Calculated properties

Crystal, Space group, Case, observed, Theory, Result
Ga2Al3P4As, #160, -, -, GFN1-xTB (tight binding), "elastic stiffness constant C44 32.36 GPa; νH 0.270; Vickers hardness HV from an empirical formula 5.547 GPa; speed of sound (longitudinal, polycrystalline) 6.054 km/s; polycrystalline transverse sound velocity 3.399 km/s; θD from elastic constants 402.6 K"
LaScTa2O8, #3, -, -, SevenNet-l3i5 (machine-learned potential), min. optical phonon freq. at Γ (imag. as negative) 71.35 1/cm
EuCo2Al9, P6/mmm, at 10 GPa, -, DFT-PBE, theoretical energy band gap 0.00 eV
scheelite-type HfGeO4, -, -, volume = 10.34 Å³/atom (diffraction), DFT-r2SCAN, volume per atom 10.3 Å^3/atom
Sn3GeO4, C2/m, -, -, mBJ, average electron effective mass 0.32 mₑ
Mo3ReS8, #44, -, -, revTPSS, electronic DOS in a window of about ±0.4 eV centered on the Fermi energy 0.238 states/eV per atom
ZrNb3Al2C2, P3m1, -, -, DFT (LDA), volume per atom 14.7 Å^3/atom
rock-salt KBr, -, -, band gap = 7.5 eV, GW (G₀W₀@PBE), theoretical direct band gap 7.022 eV
ZnPbS2, P4mm, at 4 GPa, -, LDA (VWN), average band velocity magnitude at EF 4.992 10⁵ m/s
B2 RhFe, #221, -, "saturation moment per atom = 1.85 μB (CsCl-type, polycrystal, 52.0 at.% Rh; high-temperature ferromagnetic phase, extrapolated to 0 K, magnetization)", SCAN, magnetic moment per atom 2.20 μ_B/atom
sulvanite-type Cu3NbS4, -, -, -, DFT-PBEsol, hole effective mass (harmonic mean over directions) 0.746 mₑ
MgCdCl2Br2, #8, -, -, GLLB-SC, theoretical direct band gap 5.636 eV